RbLiGeF6 (P312); GW (G₀W₀@PBEsol); calculated smallest direct gap: 10.91 eV
Mo4Te7Se (Cm), -3.6% biaxial strain in the (100) plane; DFT (r2SCAN); calculated smallest direct gap: 0.919 eV
InAl4PSb4 (I-4), at 1 GPa; WC; calculated smallest direct gap: 1.357 eV
C28H22O2S4 (P21/c), at 1 GPa; r2SCAN+rVV10; calculated smallest direct gap: 1.355 eV
keatite (SiO₂), -0.75% uniaxial strain along [001]; hybrid DFT (HSE06); calculated smallest direct gap: 7.501 eV; vs observed: unstrained SiO2 (P42/mnm): optical gap 8.75 eV (single crystal, 290 K, optical absorption threshold)
wadsleyite (Mg₂SiO₄), at 20 GPa; r2SCANh; calculated smallest direct gap: 7.174 eV; median energy of the optical transitions: 15.45 eV; vs observed: Mg2SiO4 (forsterite, Pnma) at ambient pressure: optical gap 7.5 eV (single crystal, onset of absorption, possibly excitonic, band gap may be higher, optical transmission)
La₂Sb₄O₈BrCl (I4/mmm, tetragonal); hybrid DFT (HSE06); calculated smallest direct gap: 2.558 eV
K₆Fe₂O₅ (Cm, monoclinic), +1.6% uniaxial strain along [001]; PBEsol0; calculated smallest direct gap: 3.502 eV
Cu₂CdSiS₂Se₂ (C2, monoclinic); mBJ; calculated smallest direct gap: 1.402 eV
CsS₃Cl (R3m, rhombohedral); DFT (LDA); calculated smallest direct gap: 1.712 eV
Cu₃NO₃Se (R3c, rhombohedral); M06-2X; calculated smallest direct gap: 5.197 eV
BP (P6₃/mmc, hexagonal), -1.5% biaxial strain in the (0001) plane; DFT (r2SCAN); calculated smallest direct gap: 1.001 eV; vs observed: BP (F-43m): smallest direct gap 4.25 eV (film, photo- and electroreflectance)
SiP (R3̄m, rhombohedral); sX-LDA; calculated smallest direct gap: 2.324 eV; vs observed: SiP (Cmc21): band gap 1.71 eV
MgCdPb₂O₄ (Pmm2, orthorhombic); sX-LDA; calculated smallest direct gap: 2.280 eV; median energy of the optical transitions: 5.780 eV
scheelite-type BaMoO4 (I41/a), +3% biaxial strain in the (001) plane; DFT (LDA); calculated smallest direct gap: 4.035 eV; vs observed: unstrained BaMoO4 (scheelite, I41/a): optical gap 4.5 eV (powder, ball-milled 5 h at 500 rpm, crystallite size 24 nm, UV-Vis absorption)
GeSiO₃ (Pm3̄m, cubic), on the lattice of GeTiO3; TM; calculated smallest direct gap: 2.021 eV
C4Cl3CoO4Si (R3); HSE06+D3; calculated smallest direct gap: 5.432 eV
Ag₄In₄Se₅S₃ (P1, triclinic), -1% biaxial strain in the (001) plane; GW (G₀W₀@r2SCAN); calculated smallest direct gap: 0.973 eV
K₃BiAs₆Se₁₂ (P3̄, trigonal); r2SCANh; calculated smallest direct gap: 2.240 eV
UCd2O5 (C2/c), +1% biaxial strain in the (001) plane; hybrid DFT (HSE06); calculated smallest direct gap: 3.883 eV; hole mass (harmonic mean over directions): 2.238 m_e
K₂MgPbI₆ (Fm3̄m, cubic); DD-r2SCANH; calculated smallest direct gap: 3.994 eV
Ga₂TeSe (P6̄m2, hexagonal); GW (G₀W₀@r2SCAN); calculated smallest direct gap: 1.349 eV; vs observed: GaTe0.5Se0.5 (alloy, monoclinic, C2/m): band gap 1.8 eV (nanostructure, photoluminescence)
In3Al2Ga2Sb2As5 (Cm); DFT (r2SCAN); calculated smallest direct gap: 0.386 eV
Mg₂CdI₆ (C2/m, monoclinic); HSE06+D3; calculated smallest direct gap: 3.672 eV; hole mass (harmonic mean over directions): 0.740 m_e
NaLiRaSnSe₄ (I4̄, tetragonal), -1.6% biaxial strain in the (001) plane; DFT (r2SCAN); calculated smallest direct gap: 2.411 eV
Mg₃Cd₂HgSe₆ (P3m1, trigonal), at 4 GPa; hybrid DFT (HSE06); calculated smallest direct gap: 1.811 eV; hole mass (harmonic mean over directions): 0.402 m_e
CsNaCd₂Sb₂ (P3̄m1, trigonal), -1.5% uniaxial strain along [1-100]; hybrid DFT (HSE06); calculated smallest direct gap: 0.522 eV
Cu₂ZrTe₃ (P2₁/m, monoclinic); r2SCAN+D3(BJ) (remark: doubtful: the gap is so narrow that the bands may be crossed or inverted); calculated smallest direct gap: 0.135 eV
Ba₃SrPb₂O₆ (P3̄m1, trigonal); EV93; calculated smallest direct gap: 3.052 eV
InSbF₆ (C2/m, monoclinic), +3% uniaxial strain along [100]; DFT (LDA); calculated smallest direct gap: 3.316 eV
BaAl2ZrO6 (I-42m); HSE06@PBE; calculated smallest direct gap: 4.750 eV
HfCl₄ (P2/c, monoclinic), +1% biaxial strain in the (001) plane; DFT (LDA); calculated smallest direct gap: 3.728 eV